Fe2Mo3O8 (P63mc) was studied in r2SCAN meta-GGA, where its energy of formation equals -1.89 eV/atom.
Within revPBE, Heusler Co$_2$FeGe (Fm$\bar{3}$m) is found to have an energy of formation of -0.15 eV/atom. Experimentally, it has a formation enthalpy of -46 kJ/mol (give or take 0.022, at 298 K, by direct synthesis calorimetry).
Sn$_2$P$_2$Se$_6$ (P2$_1$/c) was studied in r²SCAN+D3, where its lattice constant a equals 6.850 Å, its lattice constant b equals 7.678 Å, its lattice constant c equals 11.902 Å and its cell angle β equals 124.34 degrees. As measured, it has a = 6.808, b = 7.682, c = 11.667 Å (single crystal, 293 K, single-crystal X-ray diffraction, on the paper's own axes).
TiOBr (Pmmn) (on the r2SCAN+U+rVV10 structure) was studied in GLLB-SC, where its calculated band gap equals 1.32 eV. Experiment gives it an optical gap of 2.0 eV (roughly, between 4 and 300 K, by optical transmittance, on a single crystal).
Within BLYP, Na2Ti3O7 (P21/m) (remark: without LO-TO splitting) is found to have a top optical phonon of 857 cm-1.
Within rev-vdW-DF2, zircon-type YbVO$_4$ is found to have a spin moment of Yb of 0.82 μB.
spinel ZnCr2S4 (Fd-3m) was studied in vdW-DF3-opt2, where its energy of formation equals -0.82 eV/atom.
Within HSE06+D3, SrBi$_2$O$_6$ (P$\bar{3}$1m) is found to have a calculated band gap of 3.01 eV. Experimentally, it has an optical gap of 2.0 eV (diffuse reflectance).
K$_2$Ca(CO$_3$)$_2$ (R$\bar{3}$m) was studied in MS2, where its bulk modulus equals 49 GPa. Experimentally, it has a bulk modulus of 48.8 GPa (single crystal, 298 K, single-crystal synchrotron XRD in helium to 6 GPa).
Within HSE06+D3, YNiGe3 (Cmmm) is found to have a volume of 17.0 Å³/atom.
PrB$_6$ (Pm$\bar{3}$m) was studied in r²SCAN+rVV10, where its energy of formation equals -0.56 eV/atom.
Within r2SCAN meta-GGA, ThRh$_3$ (Pm$\bar{3}$m) is found to have a volume of 17.3 Å³/atom. Experimentally, it has a volume of 18.17 Å³/atom (diffraction).